Calculated properties

## HgLiCsF6 in #156
DFT-r2SCAN results
remark: doubtful: the average over energy may be far from the value at the Fermi level itself, and can even change the other way
density of states within about 0.2 eV of the Fermi level: 0.871 states/eV per atom

## δ-Al3Pd2 in #164, at 1.5 GPa
DFT-PBEsol results
density of states within about 0.2 eV of the Fermi level: 0.232 states/eV per atom

## CuAuPtTi in #119
SG4 results
density of states within about 0.2 eV of the Fermi level: 0.792 states/eV per atom
mean Fermi velocity: 1.621 10⁵ m/s
Drude plasma energy (mean over directions): 1.857 eV
Drude plasma energy (in the basal plane): 2.065 eV
Drude plasma energy (along c): 1.349 eV
resistivity times mean free path, ρλ (mean over directions): 36.58 10⁻¹⁶ Ω m²

## Nb3In in Pm-3n, -1% biaxial strain in the (110) plane
DFT-r2SCAN results
density of states within about 0.2 eV of the Fermi level: 1.373 states/eV per atom
energy relative to the unstrained cell: -0.438 meV/atom
mean in-plane stress, positive in tension: -0.392 GPa

## IrFeSrSe6 in #149
PBEsol+SOC results
density of states within about 0.2 eV of the Fermi level: 0.514 states/eV per atom
largest spin moment on one atom: 1.127 μB
largest orbital moment on one atom, in size: 0.054 μB

## α-tantalum hemicarbide, +0.8% biaxial strain in the (11-20) plane
DFT-HSE06 results
density of states within about 0.2 eV of the Fermi level: 0.206 states/eV per atom
energy relative to the unstrained cell: 2.693 meV/atom
mean in-plane stress, positive in tension: 4.111 GPa

## GaNb2 in #189, on the lattice of Nb2Si
WC results
density of states within about 0.2 eV of the Fermi level: 0.647 states/eV per atom

## Sb3Al2N5 in #119
DFT (LDA) results
density of states within about 0.2 eV of the Fermi level: 0.245 states/eV per atom

## SnPt3Ge2 in P6/mmm
r2SCAN+rVV10 results
remark: doubtful
density of states within about 0.2 eV of the Fermi level: 0.483 states/eV per atom

## V3W5 in Im-3m, +0.75% biaxial strain in the (110) plane
DFT-HSE06 results
density of states within about 0.2 eV of the Fermi level: 0.523 states/eV per atom
energy relative to the unstrained cell: 1.563 meV/atom
mean in-plane stress, positive in tension: 1.996 GPa

## BiZr3 in #194
TPSS results
density of states within about 0.2 eV of the Fermi level: 1.212 states/eV per atom

## ordered Mg0.5Cd0.5PtIn in #115, -2% biaxial strain in the (001) plane
DFT (LDA) results
density of states within about 0.2 eV of the Fermi level: 0.406 states/eV per atom

## Cu3Ru in #47
DFT-r2SCAN results
density of states within about 0.2 eV of the Fermi level: 0.680 states/eV per atom
mean Fermi velocity: 4.224 10⁵ m/s
Drude plasma energy (mean over directions): 5.919 eV
resistivity times mean free path, ρλ (mean over directions): 7.848 10⁻¹⁶ Ω m²

## B11 AgTi, +2.4% shear strain between [100] and [001]
revTPSS results
density of states within about 0.2 eV of the Fermi level: 0.446 states/eV per atom
mean Fermi velocity: 3.999 10⁵ m/s
energy relative to the unstrained cell: 2.269 meV/atom
shear stress: 1.802 GPa

## GaIr2Ti in #139
DFT (LDA) results
density of states within about 0.2 eV of the Fermi level: 0.253 states/eV per atom
mean Fermi velocity: 7.409 10⁵ m/s

## AuGeAs in #156
SOGGA results
density of states within about 0.2 eV of the Fermi level: 0.384 states/eV per atom
mean Fermi velocity: 10.78 10⁵ m/s

## IrY2Si in #38, +1% uniaxial strain along [001]
DFT-HSE06 results
density of states within about 0.2 eV of the Fermi level: 0.477 states/eV per atom
mean Fermi velocity: 3.833 10⁵ m/s
energy relative to the unstrained cell: 0.570 meV/atom
uniaxial stress, positive in tension: 0.808 GPa

## HfZrTa2Ge2 in I4mm, -0.5% uniaxial strain along [110]
DFT-HSE06 results
density of states within about 0.2 eV of the Fermi level: 0.328 states/eV per atom
energy relative to the unstrained cell: 0.492 meV/atom
uniaxial stress, positive in tension: -1.710 GPa

## LaB2C2 in I4/mcm
DFT-r2SCAN results
density of states within about 0.2 eV of the Fermi level: 0.154 states/eV per atom

## MnRh2Al3 in P4/mmm
DFT-PBEsol results
density of states within about 0.2 eV of the Fermi level: 0.478 states/eV per atom
spin polarisation near the Fermi level: -63.20 %
largest spin moment on one atom: 1.733 μB

## W3Ta2Zr in #123
rev-vdW-DF2 results
density of states within about 0.2 eV of the Fermi level: 0.990 states/eV per atom

## Ga3AuSr in #107, on the lattice of SrNiGa3
DFT-r2SCAN results
density of states within about 0.2 eV of the Fermi level: 0.325 states/eV per atom
Drude plasma energy (mean over directions): 6.041 eV
Drude plasma energy (in the basal plane): 6.323 eV
Drude plasma energy (along c): 5.433 eV
resistivity times mean free path, ρλ (mean over directions): 12.55 10⁻¹⁶ Ω m²
resistivity times mean free path, ρλ (in the basal plane): 11.18 10⁻¹⁶ Ω m²

## Fe8Co in #139
DFT-PBEsol results
density of states within about 0.2 eV of the Fermi level: 1.606 states/eV per atom
shear modulus (Hill average): 198.3 GPa
Young's modulus (Hill average): 492.3 GPa
elastic constant C11: 632.1 GPa
elastic constant C12: 85.60 GPa
elastic constant C13: 235.0 GPa

## B35 iron germanide, -1.5% biaxial strain in the (10-10) plane
DFT (LDA) results
density of states within about 0.2 eV of the Fermi level: 0.889 states/eV per atom
spin polarisation near the Fermi level: -33.78 %
largest spin moment on one atom: 1.599 μB
experimental value: unstrained FeGe (B35-type hexagonal kagome (CoSn type), P6/mmm): ordered moment = 1.5 μB (single crystal, for Fe, neutron scattering)

## In3BN2P2 in P-4m2, +0.75% biaxial strain in the (001) plane
DFT (LDA) results
density of states within about 0.2 eV of the Fermi level: 0.112 states/eV per atom

## TiV4W in F-43m
DFT (LDA) results
density of states within about 0.2 eV of the Fermi level: 1.556 states/eV per atom

## IrTiGe in #187, -0.75% uniaxial strain along [0001]
v2-sregTM results
density of states within about 0.2 eV of the Fermi level: 0.656 states/eV per atom
mean Fermi velocity: 4.309 10⁵ m/s

## ScPt2In in P4/mmm
SOGGA results
density of states within about 0.2 eV of the Fermi level: 0.423 states/eV per atom
mean Fermi velocity: 5.770 10⁵ m/s
shear modulus (Hill average): 51.84 GPa
Young's modulus (Hill average): 140.8 GPa
elastic constant C11: 200.4 GPa
elastic constant C12: 167.5 GPa

## Sc2SbS in #160
mBEEF results
density of states within about 0.2 eV of the Fermi level: 0.629 states/eV per atom
mean Fermi velocity: 2.955 10⁵ m/s

## CuIrWV in #47
DFT-HSE06 results
density of states within about 0.2 eV of the Fermi level: 0.437 states/eV per atom
mean Fermi velocity: 5.752 10⁵ m/s
shear modulus (Hill average): 116.9 GPa
Young's modulus (Hill average): 307.1 GPa
Poisson's ratio (Hill average): 0.314
longitudinal speed of sound in a polycrystal: 5.350 km/s

## WC-type hafnium monosulfide in #187, +2.4% biaxial strain in the (11-20) plane, other dimensions held
DFT-PBEsol results
density of states within about 0.2 eV of the Fermi level: 0.064 states/eV per atom
energy relative to the unstrained cell: 22.29 meV/atom
mean in-plane stress, positive in tension: 8.511 GPa

## SbGa3N3As in #156
DFT-HSE06 results
density of states within about 0.2 eV of the Fermi level: 0.186 states/eV per atom